| formula | space group | case | functional | remark | result | experimental value |
|---|---|---|---|---|---|---|
| Zr5Cu3 | P4/mmm | - | DFT (PBEsol) | - | volume 18.2 Å³/atom | - |
| tetragonal Pb<sub>2</sub>Mo<sub>2</sub>NO<sub>5</sub> | P4/mmm | - | vdW-DF3-opt1 | - | density of states within about 0.2 eV of the Fermi level 0.272 states/eV per atom | - |
| orthorhombic Ta<sub>2</sub>W<sub>3</sub>N<sub>5</sub> | Amm2 | at 5 GPa | r2SCAN meta-GGA | - | longest distance from W to its first shell of neighbours 2.210 Å; change in volume -1.272 % | - |
| monoclinic Cd<sub>3</sub>ZnTe<sub>2</sub>Se<sub>2</sub> | Cm | P1 order with 50% unlike pairs | PET-OMAD-S (machine-learned potential) | - | formation energy -0.47 eV/atom | - |
| Mn3Co4Pb | P4/mmm | - | SOGGA | - | formation energy 0.18 eV/atom | - |
| tetragonal LaTaO<sub>4</sub> | I4<sub>1</sub>/amd | - | DFT (PBEsol) | - | bulk modulus 118 GPa | - |
| tetragonal Nb<sub>5</sub>WCo<sub>4</sub> | P4/mmm | +0.75% uniaxial strain along [001] | HSE06 hybrid DFT | - | volume 14.5 Å³/atom | - |
| monoclinic C<sub>2</sub>As<sub>2</sub>F<sub>12</sub>N<sub>2</sub>Te<sub>4</sub> | P2<sub>1</sub>/c | at 3 GPa | DFT-LDA | - | theoretical smallest direct gap 1.381 eV | - |
| VMoMnGe | F-43m | - | r2SCAN meta-GGA | not the ground state; doubtful | volume 13.8 Å³/atom | - |
| cubic Li<sub>3</sub>Ge | Fm-3m | - | DFT (PBEsol) | - | bulk modulus 35 GPa | - |
| tetragonal CsKH<sub>2</sub>Cl<sub>4</sub> | I422 | - | DFT (PBEsol) | - | volume 26.7 Å³/atom | - |
| monoclinic K<sub>2</sub>Ti<sub>4</sub>O<sub>9</sub> | C2/m | -2.4% uniaxial strain along [010] | DD-RSH-CAM | - | theoretical band gap 6.72 eV | unstrained K2Ti4O9 (C2/m): band gap 3.54 eV (optical absorption edge) |
| MoPt4Ni3 | I4/mmm | - | BLYP | - | density of states within about 0.2 eV of the Fermi level 1.320 states/eV per atom | - |
| tetragonal USAs | P4/nmm | - | DFT (PBEsol) | without LO-TO splitting | highest zone-center phonon frequency 295 cm-1 | - |
| rhombohedral MgTi<sub>3</sub>Pt<sub>4</sub> | R-3m | on the lattice of MgTi3Co4 | DFT-LDA | - | density of states within about 0.2 eV of the Fermi level 0.752 states/eV per atom | - |
| cubic WPt<sub>3</sub> | Pm-3n | - | HSE06 hybrid DFT | - | density of states within about 0.2 eV of the Fermi level 0.234 states/eV per atom | - |